| Formula | Space group | Theory | Remark | Result | measured |
|---|---|---|---|---|---|
| Bi2WO6 | Pca21 | revTPSS | - | atomic volume 14 Å3/atom | volume = 13.55 Å³/atom (diffraction) |
| fluorite EuF2 | - | HSE06+D3 | - | atomic volume 16 Å3/atom | volume = 16.23 Å³/atom (diffraction) |
| CdCl2-type NiCl2 | R-3m, No. 166 | rev-vdW-DF2 | in its own antiferromagnetic order | magnetic moment 0.0 μ_B/atom | - |
| YbCl2 | Pbca, No. 61 | BLYP | - | a-axis length 6.881 Å; b 13.555 Å; c-axis lattice parameter 7.063 Å | a = 6.7, b = 13.18, c = 6.96 Å (diffraction, on the paper's own axes) |
| Ni | - | rev-vdW-DF2 | - | magnetic moment 0.6 μ_B/atom | saturation moment per atom = 0.6 μB (fcc) |
| diaspore (AlO2H) | - | BLYP | - | atomic volume 8 Å3/atom | volume = 7.37 Å³/atom (diffraction) |
| EuKSiS4 | P21, No. 4 | BLYP | - | ΔEf -1.3 eV/atom | - |
| sillenite-type Bi12GeO20 | - | BLYP | - | atomic volume 18 Å3/atom | volume = 15.82 Å³/atom (diffraction) |